RbInTe (space group Cmcm) / HSE06 / calculated E_g (direct): 0.25 eV
LaSb3Se6 (space group P2_1/m) / HSEsol / calculated E_g (direct): 1.18 eV / crystallographic density D_x: 5.73 g cm⁻³ / energy relative to competing phases: 5 meV atom⁻¹
InGeTe3 (space group P-31m) / HSE06+D3 / calculated E_g (direct): 1.08 eV / calculated band gap with SOC: 0.47 eV / crystallographic density D_x: 6.38 g cm⁻³ / energy relative to competing phases: -26 meV atom⁻¹
TaVO5 (space group Pnma) / HSE06 / calculated E_g (direct): 3.57 eV
Hg4BeSe5 (space group I-4) / r²SCANh / calculated E_g (direct): 0.60 eV / crystallographic density D_x: 7.65 g cm⁻³ / energy relative to competing phases: 20 meV atom⁻¹
AsTeSe2 (space group P1) / HSE06 / calculated E_g (direct): 1.14 eV
inverse spinel NiFe2O4 (space group Imma) / r²SCAN+U+rVV10 / calculated E_g (direct): 2.34 eV
Sc3InNb4(PO4)8(SO4)4 (space group P1) / r²SCANh / calculated E_g (direct): 3.96 eV / calculated band gap with SOC: 3.95 eV / crystallographic density D_x: 2.97 g cm⁻³ / energy relative to competing phases: 33 meV atom⁻¹
hexagonal La2O3 / HSE06 / calculated E_g (direct): 5.40 eV / calculated band gap with SOC: 5.26 eV / crystallographic density D_x: 6.62 g cm⁻³ / energy relative to competing phases: 19 meV atom⁻¹ [experimental value: band gap 5.4 eV (single crystal, optical absorption edge), density 6.51 g/cm³ (hexagonal, X-ray); La2O3 (C-form, Ia-3): optical gap 5.6 eV (film, onset of strong absorption, UV absorption edge)]
Sr3Ga3N5 (space group C2/c) / HSE06 / calculated E_g (direct): 2.45 eV
SrCaMgP2 (space group Cmc2_1) / HSE06 / calculated E_g (direct): 2.28 eV / calculated band gap with SOC: 2.09 eV
AgCl2 (space group C2/m) / r²SCAN+rVV10 / calculated E_g (direct): 0.49 eV
chalcopyrite AgInS2 (space group I-42d) / HSE06+D3 / calculated E_g (direct): 1.56 eV / crystallographic density D_x: 5.02 g cm⁻³ / energy relative to competing phases: -17 meV atom⁻¹ [experimental value: band gap 1.87 eV (chalcopyrite, direct), density 5 g/cm³ (chalcopyrite, low-temperature form)]
Sc3Ga5O12 (space group Ia-3d) / HSE06 / calculated E_g (direct): 5.45 eV / calculated band gap with SOC: 5.44 eV
SiP (space group P6_3/mmc) / HSE06 / calculated E_g (direct): 2.38 eV [experimental value: SiP (Cmc21): band gap 1.71 eV]
LiNd(SO4)2 (space group P-1) / HSE06 (remark: 4f levels left out) / calculated E_g (direct): 7.09 eV
Mg2Ga2S5 (space group P-3m1) / HSE06 / calculated E_g (direct): 2.37 eV
inverse spinel Zn2SnO4 (space group Imma) / HSE06 / calculated E_g (direct): 2.84 eV
BiScSe3 (space group Pnma) / r²SCANh / calculated E_g (direct): 1.93 eV / calculated band gap with SOC: 1.45 eV / crystallographic density D_x: 5.99 g cm⁻³ / energy relative to competing phases: 10 meV atom⁻¹
ordered Mg0.5Zn0.5SiP2 (space group I-4) / HSE06 / calculated E_g (direct): 2.02 eV / crystallographic density D_x: 2.80 g cm⁻³ / energy relative to competing phases: 13 meV atom⁻¹
SrBi2Te4 (space group R-3m) / r²SCANh / calculated E_g (direct): 1.46 eV / crystallographic density D_x: 6.56 g cm⁻³ / energy relative to competing phases: 38 meV atom⁻¹
AgNO3 (space group R3m) / HSE06 / calculated E_g (direct): 4.25 eV / crystallographic density D_x: 4.25 g cm⁻³ / energy relative to competing phases: 27 meV atom⁻¹ [experimental value: AgNO3 (Pbca): density 4.352 g/cm³ (given as specific gravity)]
orthorhombic BiF3, nonmagnetic calculation / r2SCAN / calculated E_g (direct): 5.42 eV
Sn2GeO6 (space group P4_2/mnm) / HSE06 / calculated E_g (direct): 3.02 eV / calculated band gap with SOC: 3.02 eV